hexagonal TiB2, vanadium replacing Ti, 1/8 substitution
functional: DFT-PBE
density of states within about 0.4 eV of the Fermi energy: 0.189 states/eV per atom

Ga2In3As3Sb2 (11-20) surface (R3m), 6.6 Å thick layer
functional: PET-OMat-S+D3(BJ) (machine-learned potential)
E_surf: 0.6 J m-2

CdMg2O3 (010) surface (Immm), 4.5 Å thick layer
functional: revPBE
electron affinity χ: 3.0 eV

t-HfO2 (100) surface, 5.4 Å thick layer
functional: DFT (LDA)
remark: doubtful: it includes the strain energy of another functional's geometry
E_surf: 2.3 J m-2

Sr2ScVO6 (I4/m)
functional: DFT-PBEsol
a: 5.525 angstrom
lattice constant c: 7.908 angstrom
crystal density: 5.051 g/cm^3
⟨d_NN⟩: 2.040 angstrom
avg. distance from Sr to its 12 NNs: 2.780 angstrom

TaTiSi4 (F222)
functional: AM05
remark: doubtful: it includes the strain energy of another functional's geometry
formation enthalpy: -0.7 eV per atom

SnSrO3 (Imma), N replacing O (3-fold site), 1/24 substitution
functional: HSE06@PBE
computed widest band gap in the vicinity of the Fermi level: 2.186 eV
computed energy gap between occupied and unoccupied states: 2.186 eV
total spin moment per cell: 1 μB
maximum atom-resolved spin moment: 0.275 μB
lab value: undoped SnSrO3 (Pnma): optical gap 4.1 eV (roughly, an indirect gap, at an unstated temperature)

WZ AlAs (10-10) surface, 3.5 Å thick layer
functional: HSE03
E_vac − E_VBM: 6.0 eV
lab value: AlAs (F-43m): ionisation energy 6 eV